DFT results

formula  space group  system  method  volume [Å³/atom]  experimental value
SbN  C2/m, #12  -  PET-OMat-S+D3(BJ) (machine-learned potential)  30.7  -
LaCdGa2Al  I-4m2, #119  -  DFT-LDA  20.2  -
TiIrGe  F-43m, #216  -  DFT (PBEsol)  17.1  -
MgAl2O4 spinel  -  -1.2% [111] uniaxial strain  r2SCAN meta-GGA  9.4  unstrained MgAl2O4 (Fd-3m): volume 9.42 Å³/atom (diffraction)
CdIn4P4Se  R3m, #160  -  DFT (PBEsol)  25.9  -
Zr2FeZn  P4/mmm, #123  -  DFT (PBEsol)  16.7  -
Cu7Si  Fm-3m, #225  -  WC  11.6  -
MgGa2Se2Te2  C2, #5  -  PBEsol+D3(BJ)  26.9  -